Relaxed structures from a DFT study of interstitial As in HfZrO4 (Cmmm)

They can include metastable forms and reference structures, such as a clean host or a free molecule. Learned potentials proposed many of the starting structures, and made any amorphous part.

A periodic cell (AsHf12O48Zr12, charge -5, net moment 2 μB), relaxed in HSE06:
73
Lattice="6.855 -6.8707 0 -6.855 -6.8707 0 0 0 -9.7154" pbc="T T T"
O -1.307 -10.248 -9.638
O 4.752 -6.936 -9.64
O -2.148 -6.82 -9.626
O -1.261 -3.492 -9.628
O 0.084 -12.411 -8.097
Zr 0.07 -10.296 -8.097
O -3.468 -8.961 -8.097
O 3.451 -9.007 -8.097
O -0.006 -8.178 -8.098
Zr -3.557 -6.86 -8.097
Zr 3.375 -6.889 -8.097
O 0.059 -5.523 -8.098
O -3.469 -4.792 -8.096
O 3.362 -4.774 -8.097
Zr 0.147 -3.454 -8.097
O 0.058 -1.354 -8.097
O -1.306 -10.249 -6.552
O 4.752 -6.937 -6.554
O -2.149 -6.824 -6.564
O -1.262 -3.492 -6.566
Hf -3.343 -10.292 -6.468
O 1.398 -10.209 -6.461
O 2.047 -6.976 -6.459
Hf -0.024 -6.864 -6.474
Hf 6.788 -6.892 -6.467
Hf -3.388 -3.45 -6.471
O -4.778 -6.923 -6.412
O 1.367 -3.39 -6.412
O -0.112 -12.342 -5.06
O 3.559 -4.844 -5.061
O 3.878 -9.082 -4.956
O -0.425 -8.101 -4.956
Zr -3.342 -7.02 -4.861
O -0.002 -5.469 -4.91
O -3.409 -4.844 -4.909
Zr -0.072 -3.294 -4.862
O -3.423 -9.071 -4.806
O 0.014 -1.243 -4.806
Zr 0.023 -10.191 -4.743
Zr 3.423 -6.994 -4.744
Hf 0.138 -13.277 -3.239
O 1.198 -11.287 -3.24
O -1.456 -10.488 -3.244
As 1.722 -8.592 -3.233
O -4.69 -6.942 -3.237
O -2.068 -6.752 -3.242
Hf 0.056 -6.676 -3.241
O 4.901 -6.697 -3.239
O 2.247 -5.898 -3.242
Hf 3.308 -3.908 -3.241
Hf -3.464 -3.639 -3.237
O -1.341 -3.562 -3.239
O 1.28 -3.372 -3.239
Zr 0.02 -10.191 -1.735
O -3.421 -9.071 -1.673
Zr 3.424 -6.995 -1.736
O 0.012 -1.243 -1.672
Zr -3.332 -7.022 -1.616
O -0.001 -5.47 -1.57
O -3.406 -4.846 -1.569
Zr -0.072 -3.294 -1.617
O 3.876 -9.085 -1.522
O -0.439 -8.102 -1.522
O -0.113 -12.341 -1.418
O 3.558 -4.843 -1.42
O -4.775 -6.925 -0.068
O 1.367 -3.391 -0.067
Hf -3.344 -10.294 -0.012
O 1.398 -10.209 -0.017
O 2.047 -6.975 -0.016
Hf -0.02 -6.864 -0.008
Hf 6.79 -6.892 -0.011
Hf -3.387 -3.451 -0.005

A periodic cell (AsHf12O48Zr12, charge +5), relaxed in DD-RSH-CAM:
73
Lattice="6.855 -6.8707 0 -6.855 -6.8707 0 0 0 -9.7154" pbc="T T T"
O -1.318 -10.305 -9.684
O 1.32 -10.232 -9.692
O 2.111 -6.902 -9.692
O 4.751 -6.829 -9.684
Hf -0.116 -13.559 -9.629
Hf 3.366 -10.234 -9.638
Hf 0.065 -6.899 -9.638
O -2.068 -6.843 -9.612
Hf 3.548 -3.573 -9.63
O -1.355 -3.42 -9.612
O 0.075 -12.349 -8.063
O -3.425 -9.013 -8.094
O 0.088 -5.444 -8.122
O -3.512 -4.818 -8.122
O 3.357 -4.783 -8.064
O 0.001 -1.25 -8.094
Zr 0.012 -10.213 -8.037
O 3.435 -9.004 -8.017
O -0.003 -8.129 -8.016
Zr -3.416 -6.943 -8.025
Zr 3.419 -6.92 -8.037
Zr -0.005 -3.32 -8.028
Hf 0.004 -13.701 -6.451
Hf -3.427 -10.302 -6.451
O -1.333 -10.296 -6.45
O -2.13 -6.846 -6.451
O 4.764 -6.837 -6.45
Hf 0.039 -6.72 -6.45
Hf -3.463 -3.542 -6.45
O -1.294 -3.416 -6.453
O 1.322 -3.345 -6.451
O 1.333 -10.276 -6.449
O -4.746 -6.917 -6.45
O 2.099 -6.856 -6.449
Zr 0.01 -10.214 -4.863
O 3.436 -9.003 -4.885
O -0.004 -8.129 -4.884
Zr -3.413 -6.942 -4.878
Zr 3.422 -6.919 -4.862
Zr -0.013 -3.321 -4.881
O 0.073 -12.351 -4.836
O -3.425 -9.013 -4.806
O 0.087 -5.444 -4.779
O -3.51 -4.818 -4.779
O 3.358 -4.781 -4.835
O 0.002 -1.25 -4.807
Hf -0.115 -13.562 -3.27
Hf 3.365 -10.233 -3.263
Hf 0.066 -6.899 -3.263
O -2.068 -6.843 -3.289
Hf 3.546 -3.571 -3.267
O -1.356 -3.418 -3.291
O -1.32 -10.302 -3.215
O 1.319 -10.232 -3.209
O 2.112 -6.901 -3.209
O 4.751 -6.831 -3.215
O -4.81 -7.246 -2.86
O 1.385 -3.015 -2.858
O 0.001 -12.365 -1.593
Zr 0.029 -10.241 -1.592
O 3.485 -8.971 -1.593
O -3.423 -8.945 -1.589
As -5.138 -8.567 -1.588
O -0.053 -8.162 -1.593
Zr 3.402 -6.893 -1.593
Zr -3.059 -6.635 -1.594
O -0.089 -5.568 -1.593
O 3.431 -4.769 -1.592
O -3.333 -4.695 -1.594
Zr -0.366 -3.629 -1.594
O 0 -1.318 -1.589
O -4.808 -7.247 -0.32
O 1.384 -3.016 -0.318

A periodic cell (AsHf12O48Zr12, charge +4, net moment 1 μB), relaxed in DD-RSH-CAM with forces of up to 0.12 eV/Å left:
73
Lattice="6.855 -6.8707 0 -6.855 -6.8707 0 0 0 -9.7154" pbc="T T T"
O -1.328 -10.315 -9.67
O 1.319 -10.246 -9.7
O 2.11 -6.842 -9.697
O 4.726 -6.822 -9.673
O -1.351 -3.394 -9.666
Hf -0.161 -13.542 -9.624
Hf 3.385 -10.224 -9.65
Hf 0.077 -6.907 -9.622
Hf 3.483 -3.571 -9.62
O -2.032 -6.864 -9.545
O -3.451 -8.99 -8.103
O 0.044 -5.493 -8.092
O -3.498 -4.802 -8.122
Zr 0.019 -3.369 -8.071
O 0.021 -1.252 -8.125
O 0.051 -12.366 -8.039
Zr 0.019 -10.236 -8.04
O 3.423 -8.984 -8.031
O 0.019 -8.152 -8.028
Zr -3.434 -6.917 -8.028
Zr 3.403 -6.902 -8.024
O 3.416 -4.779 -8.036
O -1.331 -10.266 -6.45
O 1.342 -10.288 -6.45
O 2.083 -6.846 -6.45
Hf -3.423 -3.519 -6.45
O -1.312 -3.428 -6.45
O 1.327 -3.359 -6.45
Hf -0.004 -0.018 -6.45
Hf -3.428 -10.273 -6.45
O -4.759 -6.904 -6.45
O -2.151 -6.864 -6.45
O 4.758 -6.867 -6.45
Hf 0.005 -6.755 -6.45
O 0.051 -12.366 -4.861
Zr 0.019 -10.237 -4.86
O 3.423 -8.984 -4.869
O 0.019 -8.153 -4.872
Zr -3.435 -6.917 -4.871
Zr 3.403 -6.903 -4.876
O 3.415 -4.779 -4.864
O -3.451 -8.99 -4.797
O 0.045 -5.494 -4.809
O -3.498 -4.802 -4.777
Zr 0.019 -3.369 -4.83
O 0.021 -1.252 -4.775
O -2.032 -6.864 -3.355
Hf -0.161 -13.542 -3.276
Hf 3.385 -10.224 -3.25
Hf 0.077 -6.907 -3.279
Hf 3.482 -3.572 -3.28
O -1.329 -10.315 -3.23
O 1.318 -10.246 -3.201
O 2.11 -6.842 -3.203
O 4.726 -6.822 -3.227
O -1.351 -3.392 -3.234
O 1.335 -3.389 -3.12
O -4.755 -7.106 -2.888
O -0.027 -12.361 -1.592
Zr -0.007 -10.244 -1.593
O -3.315 -8.88 -1.592
O 3.43 -8.941 -1.592
As -5.039 -8.302 -1.592
O -0.055 -8.158 -1.593
Zr 3.4 -6.874 -1.592
Zr -2.829 -6.558 -1.592
O -0.343 -5.614 -1.592
O 3.442 -4.751 -1.592
O -3.362 -4.697 -1.592
Zr -0.186 -3.61 -1.593
O -0.033 -1.245 -1.592
O -4.755 -7.106 -0.298
O 1.336 -3.384 -0.066

A periodic cell (AsHf12O48Zr12, charge +3), relaxed in DD-RSH-CAM with forces of up to 0.31 eV/Å left:
73
Lattice="6.855 -6.8707 0 -6.855 -6.8707 0 0 0 -9.7154" pbc="T T T"
O -4.828 -7.096 -9.626
O -1.434 -3.727 -9.559
O -0.005 -12.445 -8.123
Zr -0.053 -10.363 -8.123
O -3.721 -9.016 -8.123
O 3.419 -8.862 -8.123
O -0.04 -8.235 -8.123
As -3.957 -7.31 -8.123
Zr 3.443 -6.794 -8.123
O 0.044 -5.615 -8.124
Zr -2.007 -5.543 -8.125
O 3.36 -4.715 -8.124
O -3.689 -4.529 -8.123
Zr 0.163 -3.338 -8.123
O -0.091 -1.353 -8.123
O -1.433 -3.725 -6.685
O -4.827 -7.095 -6.62
O -1.394 -10.338 -6.516
O 1.25 -10.206 -6.482
Hf 3.291 -10.112 -6.472
O 2.152 -6.906 -6.482
Hf 6.76 -6.885 -6.481
O 4.739 -6.812 -6.499
Hf 0.145 -7.052 -6.426
O -1.934 -6.658 -6.4
O 1.28 -3.457 -6.445
Hf 3.397 -3.494 -6.432
O 0.04 -12.476 -4.885
Zr -0.074 -10.379 -4.859
O -3.421 -8.937 -4.916
Zr -3.383 -6.82 -4.881
O 0.096 -5.598 -4.882
O -3.545 -4.741 -4.947
Zr -0.094 -3.538 -4.878
O -0.101 -1.397 -4.909
O 3.463 -8.946 -4.824
O -0.021 -8.261 -4.831
Zr 3.458 -6.838 -4.841
O 3.374 -4.735 -4.845
Hf 3.351 -10.359 -3.265
O -1.4 -10.341 -3.266
O 1.268 -10.347 -3.265
Hf -3.508 -10.215 -3.266
O -4.723 -6.898 -3.266
Hf 0.031 -6.873 -3.265
O 2.12 -6.888 -3.265
O -2.113 -6.805 -3.265
O 4.789 -6.822 -3.266
O -1.402 -3.584 -3.265
O 1.236 -3.42 -3.265
Hf 0.032 -0.109 -3.265
Zr -0.074 -10.38 -1.672
O 3.464 -8.946 -1.706
O -0.02 -8.262 -1.701
Zr -3.384 -6.82 -1.65
Zr 3.459 -6.838 -1.69
O 3.374 -4.736 -1.686
Zr -0.093 -3.539 -1.652
O 0.041 -12.476 -1.646
O -3.421 -8.937 -1.616
O 0.097 -5.599 -1.649
O -3.545 -4.741 -1.583
O -0.101 -1.397 -1.622
Hf 3.291 -10.111 -0.058
Hf 0.146 -7.054 -0.105
O -1.934 -6.661 -0.132
O 1.28 -3.455 -0.085
Hf 3.397 -3.494 -0.1
O -1.394 -10.337 -0.015
O 1.249 -10.205 -0.049
O 2.153 -6.908 -0.049
Hf 6.76 -6.886 -0.05
O 4.739 -6.812 -0.031

A periodic cell (AsHf12O48Zr12, charge +2, net moment 1 μB), relaxed in DD-RSH-CAM with forces of up to 0.19 eV/Å left:
73
Lattice="6.855 -6.8707 0 -6.855 -6.8707 0 0 0 -9.7154" pbc="T T T"
O -1.436 -3.725 -9.576
O 0.03 -12.46 -8.125
Zr -0.031 -10.371 -8.123
O -3.71 -8.971 -8.128
O 3.43 -8.852 -8.122
O 0.009 -8.249 -8.122
As -4.25 -7.277 -8.139
Zr 3.478 -6.776 -8.121
Zr -2.083 -5.632 -8.126
O 0 -5.625 -8.124
O 3.378 -4.697 -8.124
O -3.69 -4.513 -8.123
Zr 0.124 -3.371 -8.123
O -0.137 -1.378 -8.124
O -1.435 -3.723 -6.668
O -1.382 -10.329 -6.529
O 1.262 -10.23 -6.473
Hf 3.311 -10.107 -6.467
O 2.159 -6.89 -6.494
Hf 6.804 -6.905 -6.467
O 4.752 -6.81 -6.494
O 1.277 -3.438 -6.453
Hf 0.153 -7.049 -6.432
O -1.933 -6.711 -6.432
Hf 3.401 -3.442 -6.447
O -4.849 -7.08 -6.252
O -0.022 -12.47 -4.872
Zr -0.076 -10.386 -4.861
O -3.367 -8.959 -4.887
Zr -3.376 -6.822 -4.885
O 0.092 -5.601 -4.891
O -3.5 -4.717 -4.939
O 3.376 -4.728 -4.873
Zr -0.094 -3.535 -4.877
O -0.156 -1.412 -4.887
O 3.454 -8.932 -4.824
O 0 -8.265 -4.837
Zr 3.473 -6.82 -4.845
O -1.389 -10.352 -3.264
O 1.273 -10.36 -3.266
Hf 3.358 -10.354 -3.265
Hf -3.494 -10.233 -3.267
O -4.726 -6.884 -3.262
Hf 0.028 -6.878 -3.266
O 2.127 -6.866 -3.267
O -2.066 -6.818 -3.262
O 4.782 -6.808 -3.263
O -1.395 -3.583 -3.264
O 1.243 -3.425 -3.266
Hf 0.039 -0.104 -3.267
O -0.012 -12.471 -1.655
Zr -0.073 -10.387 -1.671
O 3.453 -8.932 -1.706
O 0.004 -8.265 -1.696
Zr -3.372 -6.822 -1.655
Zr 3.465 -6.821 -1.687
O 3.374 -4.73 -1.66
Zr -0.09 -3.537 -1.655
O -3.369 -8.959 -1.646
O 0.096 -5.602 -1.639
O -3.505 -4.719 -1.589
O -0.151 -1.412 -1.642
O -4.841 -7.1 -0.252
O 1.263 -10.226 -0.057
Hf 3.312 -10.105 -0.061
Hf 0.154 -7.052 -0.099
Hf 6.794 -6.906 -0.065
O -1.931 -6.713 -0.103
O 1.277 -3.44 -0.077
Hf 3.402 -3.444 -0.087
O -1.381 -10.33 -0.004
O 2.159 -6.893 -0.035
O 4.75 -6.811 -0.038

A periodic cell (AsHf12O48Zr12, charge -5, net moment 2 μB), relaxed in DD-RSH-CAM with forces of up to 0.16 eV/Å left:
73
Lattice="6.855 -6.8707 0 -6.855 -6.8707 0 0 0 -9.7154" pbc="T T T"
O -1.31 -10.255 -9.637
O 4.756 -6.929 -9.639
O -2.146 -6.828 -9.637
O -1.263 -3.485 -9.638
O 0.074 -12.411 -8.097
Zr 0.062 -10.296 -8.097
O -3.464 -8.959 -8.097
O 3.448 -9.009 -8.096
O -0.003 -8.176 -8.097
Zr -3.535 -6.86 -8.097
Zr 3.384 -6.889 -8.097
O 0.048 -5.523 -8.097
O -3.458 -4.791 -8.096
O 3.372 -4.774 -8.097
Zr 0.126 -3.454 -8.097
O 0.055 -1.356 -8.097
O -1.309 -10.255 -6.552
O 4.755 -6.931 -6.554
O -2.147 -6.831 -6.554
O -1.263 -3.485 -6.555
Hf -3.347 -10.293 -6.475
O 1.39 -10.223 -6.47
O 2.055 -6.962 -6.469
Hf -0.015 -6.866 -6.475
Hf 6.792 -6.892 -6.474
Hf -3.396 -3.448 -6.472
O -4.769 -6.917 -6.425
O 1.358 -3.396 -6.425
O -0.106 -12.356 -5.054
O 3.552 -4.83 -5.055
O 3.861 -9.083 -4.964
O -0.411 -8.101 -4.963
Zr -3.352 -7.016 -4.866
O -0.005 -5.476 -4.904
O -3.405 -4.839 -4.904
Zr -0.061 -3.298 -4.867
O -3.427 -9.063 -4.823
O 0.018 -1.251 -4.823
Zr 0.019 -10.199 -4.741
Zr 3.428 -6.985 -4.742
Hf 0.139 -13.285 -3.24
O 1.179 -11.286 -3.241
O -1.458 -10.49 -3.245
As 1.72 -8.591 -3.233
O -4.686 -6.93 -3.238
O -2.081 -6.767 -3.241
Hf 0.043 -6.68 -3.24
O 4.904 -6.695 -3.241
O 2.266 -5.899 -3.243
Hf 3.307 -3.9 -3.241
Hf -3.451 -3.636 -3.237
O -1.328 -3.548 -3.239
O 1.276 -3.384 -3.239
Zr 0.017 -10.199 -1.736
O -3.425 -9.063 -1.656
Zr 3.428 -6.987 -1.738
O 0.016 -1.251 -1.657
Zr -3.345 -7.018 -1.611
O -0.004 -5.476 -1.575
O -3.403 -4.84 -1.574
Zr -0.061 -3.297 -1.612
O 3.861 -9.085 -1.515
O -0.422 -8.101 -1.514
O -0.106 -12.355 -1.426
O 3.551 -4.829 -1.427
O -4.767 -6.919 -0.054
O 1.359 -3.397 -0.054
Hf -3.348 -10.294 -0.005
O 1.391 -10.223 -0.005
O 2.055 -6.961 -0.005
Hf -0.012 -6.866 -0.006
Hf 6.794 -6.892 -0.005
Hf -3.396 -3.449 -0.004
